Relaxed structures from a DFT study of Se on F's site in YOF (R-3m)

They can include metastable forms and reference structures, such as a clean host or a free molecule. Learned potentials proposed many of the starting structures, and made any amorphous part.

A periodic cell (F21O22SeY22, charge +5), relaxed in DD-RSH-CAM with forces of up to 0.13 eV/Å left:
66
Lattice="7.5924 -6.5752 0 -7.5924 -2.1917 6.2998 -1.8981 -7.6711 -6.2998" pbc="T T T"
F 0.046 -8.84 -5.675
Y -1.833 -9.778 -4.592
Y 3.817 -13.144 -4.523
Y 1.844 -9.902 -4.514
O -0.02 -10.992 -3.993
O 3.758 -10.95 -4.007
O 1.827 -7.766 -3.953
O -1.857 -7.651 -4.026
O -0.121 -13.247 -2.365
O -5.669 -9.804 -2.27
O -1.893 -9.834 -2.336
O 5.65 -9.797 -2.317
O -3.787 -6.577 -2.3
O 0.022 -6.543 -2.295
O 1.822 -9.877 -2.246
Y -0.059 -10.978 -1.778
Y 3.728 -10.939 -1.803
Y -5.665 -7.633 -1.755
Y -1.875 -7.648 -1.846
Y -0.001 -4.352 -1.839
Y -3.772 -10.797 -1.731
Y 1.849 -7.693 -1.71
Y 5.692 -7.677 -1.718
Y -1.683 -14.32 -1.353
F -2.03 -12.113 -0.75
F -1.886 -5.466 -0.799
F 0.052 -2.176 -0.831
F 1.818 -12.133 -0.725
F 3.756 -8.683 -0.668
F -7.48 -8.735 -0.558
F -3.657 -8.738 -0.612
F -0.137 -8.703 -0.593
F 1.856 -5.511 -0.593
F -0.001 -11.031 0.648
F 5.732 -7.641 0.637
F -3.865 -4.401 0.614
F -3.858 -11.005 0.666
F 0.038 -4.323 0.662
F -1.866 -14.227 0.804
F 3.736 -4.386 0.764
F -5.572 -7.651 0.852
F 1.815 -7.642 0.854
Y -1.91 -4.982 1.3
Y 0.18 -9.033 1.645
Y -5.789 -5.509 1.65
Y -3.972 -9.038 1.675
Y 3.782 -8.65 1.749
Y 1.968 -5.444 1.749
Y -1.96 -12.055 1.758
Y -7.564 -8.763 1.796
O -0.622 -6.862 1.819
O -3.166 -6.856 1.882
O -1.891 -9.765 2.195
O 1.985 -9.967 2.297
O -7.622 -6.529 2.272
O 3.804 -6.521 2.304
O -1.91 -3.162 2.3
Se -1.866 -7.264 2.894
O -1.843 -5.773 3.723
O -5.577 -5.616 3.885
O -3.859 -8.68 3.961
O 0.114 -8.645 3.951
Y -5.609 -3.326 4.542
Y -3.988 -6.654 4.885
F -3.668 -4.475 5.467
F -1.891 -7.573 5.668

A periodic cell (F21O22SeY22, charge +4, net moment 1 μB), relaxed in DD-RSH-CAM with forces of up to 0.13 eV/Å left:
66
Lattice="7.5924 -6.5752 0 -7.5924 -2.1917 6.2998 -1.8981 -7.6711 -6.2998" pbc="T T T"
F 0.004 -8.754 -5.645
Y -1.835 -9.757 -4.6
Y 3.807 -13.154 -4.544
Y 1.86 -9.9 -4.529
O 0 -10.968 -4.02
O 3.754 -10.975 -3.99
O 1.851 -7.758 -3.972
O -1.872 -7.633 -4.023
O -0.14 -13.22 -2.414
O -1.878 -9.851 -2.356
O 5.672 -9.913 -2.256
O -5.677 -9.811 -2.273
O -3.807 -6.601 -2.304
O 0.032 -6.569 -2.312
O 1.837 -9.868 -2.237
Y -0.054 -10.975 -1.787
Y 3.734 -10.989 -1.77
Y -3.767 -10.881 -1.771
Y -1.886 -7.656 -1.838
Y -5.712 -7.644 -1.774
Y 0.04 -4.404 -1.808
Y 5.696 -7.773 -1.719
Y 1.882 -7.673 -1.731
Y -1.835 -14.222 -1.485
F 0.07 -2.2 -0.814
F -5.725 -12.082 -0.722
F -1.906 -12.055 -0.666
F 1.842 -12.148 -0.739
F 3.761 -8.695 -0.669
F -1.886 -5.583 -0.663
F 1.923 -5.488 -0.659
F -7.564 -8.71 -0.647
F -3.582 -8.733 -0.573
F -0.183 -8.699 -0.57
F -3.876 -11.044 0.636
F 0.085 -11.031 0.646
F 5.737 -7.598 0.591
F -1.872 -14.244 0.731
F -3.853 -4.395 0.659
F 0.04 -4.352 0.688
F 3.753 -4.371 0.714
F -5.577 -7.683 0.807
F 1.787 -7.636 0.821
Y -1.906 -4.981 1.478
Y 0.149 -9.046 1.65
Y -3.937 -9.07 1.651
Y 3.766 -8.645 1.737
Y -5.76 -5.516 1.663
Y 1.972 -5.414 1.693
Y -1.938 -12.143 1.76
Y -7.57 -8.774 1.751
O -0.581 -6.798 1.949
O -3.245 -6.789 1.992
O -1.888 -9.994 2.206
O -1.909 -3.044 2.242
O 1.966 -9.942 2.303
O -7.592 -6.564 2.277
O 3.787 -6.519 2.281
Se -1.897 -7.451 2.848
O -1.876 -5.375 3.847
O -3.795 -8.712 3.928
O 0.022 -8.682 3.927
O -5.567 -5.593 3.873
Y -5.636 -3.293 4.549
Y -3.845 -6.546 4.781
F -1.901 -7.53 5.691

A periodic cell (F21O22SeY22, charge +3), relaxed in DD-RSH-CAM with forces of up to 0.19 eV/Å left:
66
Lattice="7.5924 -6.5752 0 -7.5924 -2.1917 6.2998 -1.8981 -7.6711 -6.2998" pbc="T T T"
F -0.012 -8.727 -5.643
Y 3.793 -13.161 -4.572
Y -1.839 -9.738 -4.611
Y 1.859 -9.912 -4.548
O -0.009 -10.959 -4.037
O 3.743 -10.995 -3.988
O 1.868 -7.762 -3.988
O -1.877 -7.615 -4.037
O -0.141 -13.195 -2.432
O -1.856 -9.83 -2.371
O -5.692 -9.785 -2.278
O -3.823 -6.621 -2.314
O 0.042 -6.582 -2.329
O 5.69 -10.035 -2.206
O 1.837 -9.873 -2.239
Y -0.058 -10.976 -1.791
Y 3.729 -11.026 -1.756
Y 5.704 -7.852 -1.751
Y -5.767 -7.628 -1.793
Y -1.88 -7.642 -1.843
Y 0.084 -4.43 -1.796
Y -3.764 -10.812 -1.747
Y 1.902 -7.673 -1.75
F 0.072 -2.213 -0.804
F 1.864 -12.154 -0.736
F -5.783 -12.052 -0.696
F -7.598 -8.714 -0.705
F 3.758 -8.71 -0.683
F 1.946 -5.505 -0.699
F -1.853 -12.033 -0.643
F -3.489 -8.715 -0.523
F -0.224 -8.688 -0.545
F -1.9 -5.706 -0.547
F -3.885 -11.054 0.62
F 0.139 -11.029 0.634
F 5.73 -7.576 0.563
F -1.864 -14.269 0.672
F -3.836 -4.363 0.667
F 3.734 -4.357 0.68
F 0.029 -4.348 0.676
F -5.562 -7.716 0.767
F 1.768 -7.648 0.801
Y -1.902 -4.966 1.585
Y -3.881 -9.096 1.662
Y 0.095 -9.062 1.664
Y -7.561 -8.78 1.712
Y 3.748 -8.64 1.725
Y -5.713 -5.522 1.68
Y 1.95 -5.407 1.661
Y -1.917 -12.233 1.75
O -0.501 -6.669 2.138
O -3.346 -6.637 2.167
O -1.91 -2.982 2.231
O -1.877 -10.177 2.258
O 1.954 -9.928 2.303
O -7.549 -6.592 2.268
O 3.763 -6.513 2.256
Se -1.925 -7.537 2.785
O -3.758 -8.766 3.898
O -0.027 -8.745 3.91
O -5.576 -5.569 3.884
O -1.882 -5.196 3.95
Y -5.655 -3.281 4.544
Y -3.737 -6.483 4.681
Y -0.055 -6.508 4.682
F -1.915 -7.476 5.718

A periodic cell (F21O22SeY22, charge +2, net moment 1 μB), relaxed in DD-RSH-CAM with forces of up to 0.12 eV/Å left:
66
Lattice="7.5924 -6.5752 0 -7.5924 -2.1917 6.2998 -1.8981 -7.6711 -6.2998" pbc="T T T"
F -0.007 -8.774 -5.659
Y 3.742 -13.116 -4.646
Y 1.866 -9.861 -4.616
Y -1.92 -9.833 -4.635
O -0.008 -10.969 -4.072
O 3.783 -10.95 -4.069
O -1.917 -7.617 -4.107
O 1.785 -7.637 -3.978
O -0.135 -13.215 -2.437
O -1.927 -9.856 -2.396
O 1.885 -9.87 -2.398
O 5.694 -9.786 -2.408
O -3.882 -6.575 -2.387
O -5.678 -9.787 -2.267
O -0.135 -6.67 -2.022
Y -2.097 -7.727 -1.944
Y 1.809 -14.195 -1.808
Y -0.034 -10.996 -1.848
Y 3.752 -10.931 -1.833
Y 5.677 -7.652 -1.798
Y -0.031 -4.276 -1.785
Y -3.802 -10.93 -1.739
Y 1.956 -7.755 -1.749
F -5.708 -12.06 -0.765
F 1.813 -12.064 -0.785
F 3.801 -8.802 -0.763
F 2.007 -5.413 -0.766
F -2.081 -5.241 -0.756
F 0.001 -2.159 -0.773
F -1.903 -11.986 -0.726
F -7.639 -8.747 -0.705
F 0.115 -9.1 -0.649
F -3.616 -8.681 -0.569
Se -0.297 -6.743 0.06
F -1.94 -14.201 0.581
F -5.718 -7.688 0.628
F 5.669 -7.652 0.621
F 3.797 -4.355 0.644
F -3.884 -10.941 0.669
F 1.992 -7.787 0.718
F -3.903 -4.362 0.71
F -0.077 -4.218 0.712
F 0.019 -11.115 0.818
Y -7.632 -8.774 1.608
Y 1.927 -5.435 1.627
Y -1.928 -12.065 1.686
Y -3.913 -8.826 1.748
Y 3.781 -8.721 1.738
Y -5.704 -5.549 1.715
Y 0.088 -9.024 1.769
Y -2.082 -5.265 1.759
O -0.194 -6.669 2.003
O -1.928 -9.791 2.171
O -3.758 -6.629 2.211
O 3.753 -6.524 2.233
O 1.95 -9.93 2.339
O -7.621 -6.705 2.327
O -1.956 -3.199 2.302
O -5.699 -5.504 3.945
O -1.887 -5.436 3.944
O -3.82 -8.806 3.966
O 0.013 -8.744 3.951
Y -3.806 -6.589 4.508
Y -0.06 -6.588 4.555
Y -5.663 -3.295 4.551
F -1.933 -7.653 5.53

A periodic cell (F21O22SeY22, charge +1), relaxed in DD-RSH-CAM with forces of up to 0.15 eV/Å left:
66
Lattice="7.5924 -6.5752 0 -7.5924 -2.1917 6.2998 -1.8981 -7.6711 -6.2998" pbc="T T T"
F 0.024 -8.763 -5.611
Y 3.748 -13.143 -4.615
Y 1.912 -9.862 -4.591
Y -1.902 -9.841 -4.614
O -0.018 -10.983 -4.077
O 3.801 -10.983 -4.059
O -1.905 -7.633 -4.136
O 1.929 -7.68 -4.009
O -0.163 -13.223 -2.414
O 1.915 -9.911 -2.406
O -1.867 -9.822 -2.376
O -3.874 -6.63 -2.393
O 0.024 -6.634 -2.358
O 5.669 -9.833 -2.319
O -5.654 -9.765 -2.179
Y -1.915 -7.621 -1.969
Y 1.81 -14.183 -1.777
Y -0.009 -10.97 -1.833
Y 3.77 -10.974 -1.803
Y 1.869 -7.748 -1.75
Y 5.676 -7.71 -1.718
Y -0.06 -4.427 -1.743
Y -3.738 -10.827 -1.641
F -1.993 -5.422 -1.055
F 1.826 -12.081 -0.762
F 0.195 -9.023 -0.778
F -5.695 -12.049 -0.68
F -1.841 -11.961 -0.675
F 3.74 -8.796 -0.666
F -7.61 -8.716 -0.659
F -0.02 -2.201 -0.66
F 1.823 -5.538 -0.649
F -3.444 -8.655 -0.516
F -1.925 -14.202 0.619
F -3.798 -10.933 0.694
F -5.629 -7.684 0.675
F 5.635 -7.639 0.657
F -3.803 -4.411 0.669
F -0.171 -4.379 0.748
F 3.757 -4.404 0.662
F 0.076 -11.063 0.808
F 1.83 -7.752 0.812
Se -1.313 -7.309 0.797
Y -1.905 -12.084 1.746
Y -7.539 -8.774 1.706
Y 1.852 -5.467 1.659
Y -3.769 -8.78 1.832
Y 3.77 -8.672 1.763
Y -5.693 -5.576 1.799
Y 0.172 -9.131 1.888
Y -2.133 -5.157 1.962
O -0.22 -6.659 2.12
O -1.875 -9.93 2.34
O -7.602 -6.63 2.315
O 3.716 -6.53 2.259
O 2.078 -9.988 2.413
O -3.84 -6.545 2.414
O -1.95 -3.081 2.375
O 0.062 -8.791 4.042
O -3.807 -8.785 4.052
O -5.739 -5.524 4.081
O -1.884 -5.373 4.091
Y -3.841 -6.592 4.617
Y -0.055 -6.598 4.642
Y -5.629 -3.319 4.651
F -1.91 -7.654 5.576

A periodic cell (F21O22SeY22, net moment 1 μB), relaxed in DD-RSH-CAM with forces of up to 0.15 eV/Å left:
66
Lattice="7.5924 -6.5752 0 -7.5924 -2.1917 6.2998 -1.8981 -7.6711 -6.2998" pbc="T T T"
F 0.016 -8.798 -5.642
Y 3.746 -13.118 -4.646
Y -1.886 -9.903 -4.622
Y 1.899 -9.881 -4.566
O -1.928 -7.668 -4.208
O 3.823 -10.943 -4.073
O 0.002 -10.971 -4.029
O 1.795 -7.716 -3.958
O 1.956 -9.925 -2.362
O -1.868 -9.838 -2.382
O -0.049 -6.589 -2.363
O -3.811 -6.549 -2.421
O 0.025 -13.12 -2.26
O 5.684 -9.796 -2.347
O 3.741 -6.606 -2.217
Y -1.95 -7.661 -2.045
Y 3.816 -10.964 -1.78
Y 0.027 -10.938 -1.754
Y -5.692 -7.669 -1.782
Y -3.792 -10.889 -1.721
Y 1.835 -7.73 -1.704
Y 5.688 -7.659 -1.704
Y -0.043 -4.404 -1.749
F -3.964 -8.805 -0.935
F 0.235 -8.919 -0.797
F -1.92 -5.421 -0.797
F -5.669 -12.05 -0.675
F 1.946 -12.066 -0.663
F -1.894 -11.97 -0.685
F 3.758 -8.816 -0.685
F -7.562 -8.745 -0.671
F 1.828 -5.522 -0.661
F -0.049 -2.228 -0.665
Se -1.896 -7.851 0.609
F 5.631 -7.684 0.644
F -1.886 -14.183 0.656
F -3.826 -10.872 0.73
F -5.685 -7.694 0.742
F -3.747 -4.411 0.737
F -0.052 -4.412 0.731
F 3.775 -4.39 0.68
F 0.027 -10.949 0.758
F 1.902 -7.701 0.757
Y -1.89 -12.014 1.711
Y 3.817 -8.778 1.745
Y -7.61 -8.743 1.685
Y -5.693 -5.492 1.772
Y 1.883 -5.48 1.768
Y -4.001 -8.778 1.916
Y 0.205 -8.788 1.907
Y -1.912 -5.408 1.891
O -1.898 -9.775 2.301
O -7.605 -6.576 2.295
O 3.782 -6.575 2.276
O -1.889 -3.241 2.33
O 1.977 -9.931 2.35
O -3.876 -6.548 2.437
O 0.071 -6.542 2.426
O -3.851 -2.212 3.972
O 0.05 -8.794 4.084
O -5.742 -5.493 4.077
O -1.899 -5.445 4.067
Y -3.837 -6.562 4.616
Y 0.03 -6.541 4.607
Y -5.653 -3.325 4.62
F -1.902 -7.661 5.591

A periodic cell (F21O22SeY22, charge -1), relaxed in DD-RSH-CAM with forces of up to 0.13 eV/Å left:
66
Lattice="7.5924 -6.5752 0 -7.5924 -2.1917 6.2998 -1.8981 -7.6711 -6.2998" pbc="T T T"
F 0.03 -8.8 -5.648
Y 3.763 -13.131 -4.643
Y -1.888 -9.898 -4.622
Y 1.912 -9.876 -4.567
O -1.901 -7.668 -4.229
O 3.821 -10.961 -4.068
O 0.011 -10.969 -4.026
O 1.845 -7.709 -3.98
O -1.871 -9.852 -2.394
O 1.965 -9.92 -2.367
O -3.793 -6.57 -2.417
O -0.02 -6.578 -2.384
O 0.044 -13.122 -2.253
O 5.691 -9.834 -2.337
O 3.759 -6.593 -2.207
Y -1.91 -7.674 -2.039
Y 3.833 -10.973 -1.781
Y 0.032 -10.94 -1.76
Y -5.675 -7.674 -1.771
Y -0.04 -4.401 -1.751
Y -3.794 -10.899 -1.73
Y 1.855 -7.716 -1.727
Y 5.685 -7.697 -1.697
F 0.216 -8.907 -0.86
F -3.982 -8.85 -0.911
F -1.905 -5.236 -0.837
F 1.951 -12.061 -0.67
F -5.666 -12.04 -0.674
F -1.885 -11.979 -0.702
F 3.757 -8.816 -0.683
F -7.549 -8.745 -0.672
F 1.838 -5.515 -0.661
F -0.047 -2.226 -0.66
Se -1.893 -7.666 0.538
F -1.869 -14.186 0.661
F -3.79 -10.905 0.723
F 0.009 -10.948 0.725
F -5.659 -7.686 0.731
F 1.877 -7.702 0.745
F 5.627 -7.686 0.671
F -0.024 -4.399 0.747
F 3.778 -4.389 0.686
F -3.777 -4.395 0.753
Y -1.884 -12.013 1.746
Y 3.776 -8.775 1.747
Y -7.566 -8.742 1.679
Y -5.678 -5.492 1.778
Y 1.876 -5.494 1.775
Y -3.854 -8.799 1.892
Y 0.061 -8.808 1.893
Y -1.911 -5.402 1.88
O 1.925 -9.92 2.339
O -7.58 -6.571 2.289
O 3.782 -6.574 2.279
O -1.902 -3.217 2.326
O -1.895 -9.907 2.434
O -3.874 -6.537 2.457
O 0.076 -6.531 2.453
O -3.865 -2.215 3.963
O 0.031 -8.778 4.101
O -5.736 -5.476 4.083
O -1.899 -5.444 4.079
Y -3.831 -6.563 4.614
Y 0.027 -6.542 4.611
Y -5.675 -3.31 4.596
F -1.9 -7.655 5.613

A periodic cell (F21O22SeY22, charge +2, atomic moments summing to 0.8 μB), relaxed in r2SCAN with forces of up to 0.11 eV/Å left:
66
Lattice="7.5924 -6.5752 0 -7.5924 -2.1917 6.2998 -1.8981 -7.6711 -6.2998" pbc="T T T"
F 0.028 -8.786 -5.657
Y 3.828 -13.155 -4.658
Y 1.893 -9.928 -4.571
Y -1.831 -9.845 -4.645
O -1.891 -7.65 -4.084
O 1.978 -14.184 -3.991
O 3.794 -11.056 -3.959
O 0.038 -10.993 -4.029
O 1.86 -7.76 -4.003
O -0.041 -13.207 -2.367
O -1.839 -9.858 -2.357
O 5.709 -9.781 -2.397
O 0.053 -6.552 -2.373
O 1.88 -9.841 -2.264
O -3.675 -6.649 -2.057
Y -1.721 -7.733 -1.91
Y -3.778 -10.969 -1.761
Y -0.006 -11.006 -1.772
Y 3.822 -10.836 -1.755
Y -5.775 -7.72 -1.761
Y 5.733 -7.65 -1.786
Y 0.062 -4.344 -1.832
Y 1.905 -7.659 -1.722
F 1.791 -12.041 -0.779
F 0.061 -2.218 -0.776
F -5.674 -12.066 -0.724
F -1.902 -12.045 -0.746
F -3.894 -9.029 -0.654
F -7.602 -8.793 -0.739
F 3.831 -8.719 -0.747
F 1.903 -5.46 -0.724
F -1.722 -5.23 -0.743
F -0.099 -8.638 -0.586
Se -3.498 -6.722 0.064
F -1.889 -14.225 0.623
F 0.013 -10.947 0.649
F 5.734 -7.671 0.613
F 3.825 -4.407 0.608
F -3.801 -11.105 0.739
F -5.783 -7.77 0.707
F 1.978 -7.661 0.681
F 0.099 -4.323 0.688
F -3.743 -4.215 0.715
Y -5.724 -5.44 1.642
Y -1.883 -12.069 1.675
Y -7.579 -8.764 1.665
Y 0.093 -8.805 1.734
Y 3.841 -8.718 1.71
Y 1.93 -5.485 1.677
Y -1.719 -5.28 1.739
Y -3.878 -9.007 1.76
O -3.632 -6.661 2.061
O -1.878 -9.787 2.17
O -0.031 -6.605 2.166
O -7.577 -6.547 2.23
O 1.924 -9.875 2.258
O -1.826 -3.199 2.292
O -5.578 -5.521 3.88
O -1.901 -5.481 3.94
O -3.807 -2.197 3.946
O -3.804 -8.757 3.961
O 0.035 -8.777 3.975
Y -0.005 -6.604 4.515
Y -5.649 -3.317 4.524
Y -3.76 -6.588 4.556
F -1.882 -7.665 5.58

A periodic cell (F21O22SeY22, atomic moments summing to 0.8 μB), relaxed in r2SCAN with forces of up to 0.26 eV/Å left:
66
Lattice="7.5924 -6.5752 0 -7.5924 -2.1917 6.2998 -1.8981 -7.6711 -6.2998" pbc="T T T"
F 0.03 -8.78 -5.627
Y 3.751 -13.127 -4.649
Y -1.885 -9.87 -4.622
Y 1.903 -9.87 -4.581
O -1.907 -7.644 -4.205
O 3.809 -10.959 -4.078
O -0.009 -10.98 -4.042
O 1.876 -7.692 -3.994
O 1.931 -9.914 -2.374
O -1.86 -9.82 -2.356
O -3.832 -6.565 -2.405
O -0.006 -6.598 -2.357
O -0.043 -13.172 -2.313
O -5.699 -9.826 -2.259
O 5.681 -9.833 -2.325
O 3.763 -6.588 -2.228
Y -1.93 -7.627 -2.02
Y 0.013 -10.96 -1.77
Y 3.801 -10.956 -1.782
Y -5.7 -7.647 -1.753
Y -3.767 -10.857 -1.675
Y 1.853 -7.723 -1.717
Y 5.681 -7.698 -1.703
Y -0.041 -4.401 -1.737
F -1.941 -5.324 -0.901
F 0.227 -8.955 -0.764
F 1.902 -12.065 -0.687
F -5.667 -12.036 -0.666
F -1.873 -11.976 -0.69
F 3.752 -8.798 -0.676
F -7.569 -8.736 -0.668
F -3.804 -8.717 -0.742
F 1.829 -5.518 -0.657
F -0.028 -2.215 -0.662
F -1.889 -14.193 0.635
Se -1.711 -7.571 0.599
F 0.032 -10.992 0.743
F -3.784 -10.896 0.703
F -5.653 -7.681 0.71
F 5.639 -7.67 0.662
F -3.78 -4.39 0.706
F -0.089 -4.397 0.728
F 3.761 -4.393 0.673
F 1.867 -7.712 0.757
Y -1.894 -12.041 1.732
Y -7.56 -8.745 1.682
Y 3.781 -8.73 1.747
Y 1.847 -5.497 1.717
Y -5.685 -5.52 1.767
Y 0.118 -8.95 1.886
Y -3.832 -8.792 1.861
Y -2.003 -5.284 1.905
O -7.59 -6.587 2.295
O -0.061 -6.599 2.32
O 3.758 -6.554 2.269
O -1.89 -9.904 2.381
O 1.997 -9.945 2.364
O -3.851 -6.542 2.416
O -1.908 -3.153 2.35
O 0.048 -8.793 4.085
O -5.728 -5.49 4.081
O -1.901 -5.403 4.089
Y -3.834 -6.569 4.616
Y -0.016 -6.573 4.6
Y -5.648 -3.31 4.63
F -1.908 -7.654 5.589
